* tetragonal As32 Be16 Ge15 Ti1 (P-4, #81): r²SCANh calculated band gap 1.2 eV
* tetragonal Be1 Cu2 Si1 Te4 (I-4, #82), carriers: holes: HSE06 with spin-orbit coupling where it matters, averaged at 300 K, over all directions mean hole mass in HSE06 0.38 mₑ
* cubic Nb6 Ru1 Zn1 (Pm-3, #200): DFT (r2SCAN) adsorption energy of H by r2SCAN -0.867 eV
* triclinic Ag5 Al4(1-10) surface (P-1, #2): DFT (r2SCAN) work function 4.3 eV
* hexagonal Sn3 Y5 (P63/mcm, #193), V(Y)×: DFT (r2SCAN) change of the net moment by a vacancy 0.00 μB
* CaMg15Te8S8 (C2): HSEsol volume 28 Å³/atom
* hexagonal barium aluminum oxide (P6322, #182): DFT (r2SCAN) magnetic moment 0.0 μB/atom
* chalcopyrite cadmium silicon diarsenide (I-42d, #122): the Wannier-Mott model (on r²SCAN's masses and permittivity) (remark: by the Wannier-Mott model) calculated binding energy of the exciton that the optical gap counts 0.01 eV
* monoclinic Cu16 Nb1 O32 Y7 (C2, #5): r²SCAN+U shear modulus 71 GPa, Young's modulus 189 GPa
* luzonite-type In0.25Ga0.75N: r²SCANh calculated band gap 2.1 eV [lab value: In0.25Ga0.75N (alloy, P63mc): band gap 2.55 eV (film, 105 nm, 295 K, optical transmission)]
* monoclinic Ni1 Ru1 S4 (P21/c, #14), F(i): DFT (r2SCAN) binding energy of one added F atom -0.68 eV, volume that one added F atom takes up 13.1 Å³, change of the cell's net moment with one F atom added 1 μB
* hexagonal Ca2 Ge1 Zn3 (P-6m2, #187): r²SCAN+rVV10 shear modulus 36 GPa, Young's modulus 88 GPa
* CdI2-type nickel ditelluride(0001) surface, treated as non-magnetic: optB86b-vdW work function 4.8 eV [lab value: work function 4.5 eV (single crystal, (0001) face, 300 K, low-energy cutoff in two-photon photoemission)]
* rock salt scandium monosulphide (Fm-3m, #225), He(i): DFT (r2SCAN) binding energy of one added He atom -2.46 eV, volume that one added He atom takes up 8.4 Å³, change of the cell's net moment with one He atom added 0.00 μB
* tetragonal Hf1 Mg2 O4 (P4122, #91): DFT (r2SCAN) formation energy -3.3 eV/atom
* orthorhombic Ga1 Ir2 La2 (Cmce, #64): DFT (r2SCAN) volume 22 Å³/atom
* monoclinic ordered Cd0.5Zn0.5Te0.75Se0.25 (C2, #5): HSEsol calculated band gap 1.7 eV
* trigonal C26 Hf13 N1 Ti26 (P3, #143), treated as non-magnetic: DFT (r2SCAN) density 7.58 g/cm³, cohesive energy 7.07 eV/atom, states at Fermi level 0.565 per eV per atom
* monoclinic ordered Sr2MnSn0.25Ge1.75OS6 (Cm, #8): DFT (r2SCAN) magnetic moment 0.0 μB/atom
* Tl3GeTe3 (P-1): r²SCAN+rVV10 density 7.51 g/cm³, energy above competing phases -14 meV/atom, cohesive energy 2.95 eV/atom [lab value: density 7.68 g/cm³ (triclinic, X-ray density)]
* orthorhombic Ag1 Ga1 Mg1 Te3 (C2221, #20): G0W0 with spin-orbit coupling calculated band gap 1.8 eV
* tetragonal Ag1 In1 S4 Zn2 (I-4, #82): DFT (r2SCAN) shear modulus 24 GPa, Young's modulus 65 GPa
* tetragonal Bi1 La8 Sn5 (I-4, #82): r²SCAN+rVV10 calculated band gap 0.0 eV
* tetragonal AISe: DD-RSH-CAM with spin-orbit coupling calculated excess of the least direct gap over the band gap by DD-RSH-CAM 0.00 eV